Calculated properties

ordered Cd$_{0.25}$Zn$_{0.75}$Se (#115) by BLYP → calculated energy band gap 0.83 eV; vs experiment: Cd0.25Zn0.75Se (alloy, F-43m): band gap 2.46 eV (film, 15 K, photoluminescence)
WMoRuCu (#25) by hybrid DFT (HSE06) → calculated energy band gap 0.00 eV
ordered Mo$_{1.5}$W$_{1.5}$Si (#155) by PBEsol+DMFT → calculated energy band gap 0.00 eV
ScInO$_3$ (#31), on the lattice of YScO3 by evGW@r²SCAN → calculated energy band gap 3.57 eV
FeIr$_8$ (#139), +1% biaxial strain in the (001) plane by DFT (r2SCAN) → calculated energy band gap 0.00 eV
beta-Li3N (P63/mmc), +4.5% shear strain between [11-20] and [1-100] by DFT (r2SCAN) → calculated energy band gap 1.66 eV; vs experiment: unstrained Li3N (P6/mmm): band gap 2.2 eV (300 K)
MgGa2O4 (R3m) by hybrid DFT (HSE06) → calculated energy band gap 4.32 eV
Rb$_3$TaSeTe$_3$ (#36), Cm order with 40% unlike pairs by hybrid DFT (HSE06) → calculated energy band gap 2.31 eV
C$_{22}$H$_{12}$S$_2$ (#4), at 2 GPa by M06-SX → calculated energy band gap 2.17 eV
BaVAsO$_6$ (#149) by B1WC → calculated energy band gap 2.82 eV
TiZr$_3$S$_4$Se$_4$ (#156) by M08-SO → calculated energy band gap 3.15 eV
413 MAX phase Ti$_4$AlN$_3$, +3.6% shear strain between [1-100] and [11-20] by hybrid DFT (HSE06) → calculated energy band gap 0.00 eV; vs experiment: unstrained Ti4AlN3 (P63/mmc): band gap 0 eV (a metal, no gap)
BaSr$_2$Ag$_3$O$_6$ (#12) by HISS+SOC → calculated energy band gap 0.00 eV
RePd$_6$Au$_2$ (#12) by DFT (PBEsol) → calculated energy band gap 0.00 eV
Hf$_6$CoGa$_2$ (#189), at 8 GPa by hybrid DFT (HSE06) → calculated energy band gap 0.00 eV
V$_2$Mn$_3$CoPb$_2$ (#160) by hybrid DFT (HSE06) (remark: doubtful) → calculated energy band gap 0.62 eV
ordered In$_{0.75}$Ga$_{0.25}$P (#38), +1.5% biaxial strain in the (001) plane by HSE06@PBE → calculated energy band gap 1.14 eV; vs experiment: In0.75Ga0.25P (P63mc): band gap 1.6 eV (nanostructure, 10 K, photoluminescence assigned to band-to-band emission)
SrCdSCl$_2$ (#10) by hybrid DFT (HSE06) → calculated energy band gap 2.91 eV
Au$_3$Sn (#139) by DFT (r2SCAN) → calculated energy band gap 0.00 eV
FeGa$_5$ (#140) by hybrid DFT (HSE06) → calculated energy band gap 0.00 eV
CaLaMg (#107) by rMS-RPBEl → calculated energy band gap 0.00 eV
Ba3Sr3Pb2SbGe3 (C2), -1% biaxial strain in the (010) plane by DFT (r2SCAN) → calculated energy band gap 0.00 eV
Co$_4$P$_4$Se$_3$S (#146), +1% biaxial strain in the (11-20) plane by SCAN0 → calculated energy band gap 2.69 eV
Mn$_3$B$_4$ (#71) by DFT (r2SCAN) → calculated energy band gap 0.00 eV; vs experiment: band gap 0 eV (metallic, no gap)
Co6NiGe2Si2 (P3m1) by hybrid DFT (HSE06) → calculated energy band gap 0.00 eV
Co21Ga2B6 (Fm-3m), at 8 GPa by DFT (r2SCAN) → calculated energy band gap 0.00 eV
orthorhombic HgO, -0.75% uniaxial strain along [100] by HSE06@PBE → calculated energy band gap 2.22 eV; vs experiment: unstrained HgO (Pnma): band gap 2.2 eV
KTlCl$_4$ (#88), +3% biaxial strain in the (100) plane by hybrid DFT (HSE06) → calculated energy band gap 3.82 eV
SrPt$_2$AlGe (#129), on the lattice of SrPt2SnGe by HSE12s+SOC → calculated energy band gap 0.00 eV
Ca$_2$Ir$_4$GaSi$_3$ (#115) by TPSS → calculated energy band gap 0.00 eV
PuIn$_3$ (#123) by PBEsol+SOC (remark: not the ground state) → calculated energy band gap 0.00 eV
TaCoGe (#216) by hybrid DFT (HSE06) → calculated energy band gap 1.76 eV